DFT results

InBr (space group Cmcm) was studied in PET-MAD-S 1.6 (machine-learned potential), where its volume equals 32.5 Å³ per atom. Experiment gives it a volume of 32.67 Å³/atom (diffraction).
Cu2InGaO4 (space group P-3m1) (-1% biaxial strain in the (10-10) plane) was studied in PBE, where its mean electron effective mass equals 0.46 electron masses.
zinc-blende ZnS (space group F-43m) was studied in PET-OMAD-S (machine-learned potential), where its energy relative to the R3m (form 1) structure equals -0.64 meV/atom.
Ti3Co3GeSi2 (space group P-62m) (at 3 GPa) was studied in PBE, where its density of states within about 0.2 eV of the Fermi level equals 0.750 states/eV per atom.
Nb₃TaC₄ (space group Pmm2) (under biaxial strain of +1.2% in the (100) plane) was studied in PBEsol, where its lattice constant a equals 3.099 Å, its lattice constant b equals 10.80 Å, its lattice constant c equals 5.472 Å, its density equals 9.207 g/cm³, its mean distance to the nearest neighbour equals 2.220 Å and its shortest distance from Nb to its first shell of neighbours equals 2.189 Å.
Ti₂ZrHfGe₄Si₄ (space group C222) (uniaxial strain ∥ [010]: -0.75%) was studied in optB88-vdW, where its density of states within about 0.4 eV of the Fermi level equals 0.360 states/eV per atom.
fluorite-type CoSi₂ (+1% strain along [111], no Poisson relaxation) was studied in GFN1-xTB (tight binding), where its energy relative to the unstrained cell equals 1.012 meV/atom and its uniaxial stress, positive in tension equals 2.320 GPa.
Within PBE, Fe₁₄ZrY₃B₆ (space group P6/mmm) is found to have a volume of 11.9 Å³ per atom.
Within PBE+U, Li3CoP2O8 (space group P21/m) is found to have a net magnetic moment of 0.00 μB per atom.
Y₂O₃ (space group P2₁/m) was studied in MACE-MPA-0 (machine-learned potential), where its elastic Debye temperature equals 360.2 K. In the lab, Y2O3 (cubic, Ia-3) shows a Debye temperature of 487.1 K (polycrystal, 298 K, from elastic constants, resonance).
Within PBE+D3(BJ), CrBr₂ (space group P1̄) ((001) biaxial strain, ε_∥ = +1%, ε_⊥ = 0) is found to have a hole mass (harmonic mean over directions) of 2.288 m_e, a largest spin moment on one atom of 3.392 μB, an energy relative to the unstrained cell of 0.664 meV/atom and a mean in-plane stress, positive in tension of 0.632 GPa.
MgI₂ (space group R3̄m) (under biaxial strain of +3% in the (0001) plane) was studied in PBE+D3(BJ), where its volume equals 35.1 Å³ per atom. Experimentally, unstrained MgI2 (P-3m1) has a volume of 34.18 Å³/atom (150 K, diffraction).